Simulation summary

LDA predicts that Ga2Ge2O7 [Fd-3m] has an atomic volume of 9.3 Å³ per atom.
HSE06 predicts that copper aluminium ditelluride [I-42d] (-0.8% biaxial strain in the (001) plane) has an atomic volume of 27.5 Å³ per atom.
r2SCAN gives AlGaN3Sc [Imm2] (at 7.5 GPa) an atomic volume of 9.5 Å³ per atom.
PET-MAD-S 1.6 (machine-learned potential) gives NaIF2 [P63/mmc] an atomic volume of 20.4 Å³ per atom.
LAK predicts that PbHfO3 [R3m] has an atomic volume of 14.5 Å³ per atom. In experiments on PbHfO3 (Pbam), the volume is 14.12 Å³/atom (diffraction).
HSE06 gives AsCu2S4Zn [I-42m] an atomic volume of 19.6 Å³ per atom.
r2SCAN predicts that Hg2SeTe5Zn4 [P3m1] has an atomic volume of 29.8 Å³ per atom.
HSE06 gives cobalt disilicide [P4/mmm] an atomic volume of 12.3 Å³ per atom. Measurements on CoSi2 (Fm-3m) find a volume of 12.87 Å³/atom (diffraction).
HSE06 gives SrRuFeB2 [I-4m2] an atomic volume of 15.9 Å³ per atom.
HSE06 gives BaSr3Co2Pd2N2 [Fmmm] (+1% biaxial strain in the (010) plane) an atomic volume of 21.2 Å³ per atom.
LAK gives GaPt2SrTi [I-4m2] an atomic volume of 20.8 Å³ per atom.
PBEsol predicts that iron monoxide [P4_2/mmc] (remark: not the ground state) has an atomic volume of 9.7 Å³ per atom. In experiments on FeO (R-3m), the volume is 10.04 Å³/atom (12 K, diffraction).
vdW-DF-cx gives CdHg2Te6Zn3 [P3m1] an atomic volume of 32.2 Å³ per atom.
MACE-MPA-0 (machine-learned potential) predicts that AlNi2W [P4/mmm] has an atomic volume of 12.6 Å³ per atom.
PBEsol predicts that CGe5Sn2 [Cmm2] (+1.6% biaxial strain in the (100) plane) has an atomic volume of 22.7 Å³ per atom.
PBEsol gives Al2BaCaHg2 [P-3m1] an atomic volume of 26.0 Å³ per atom.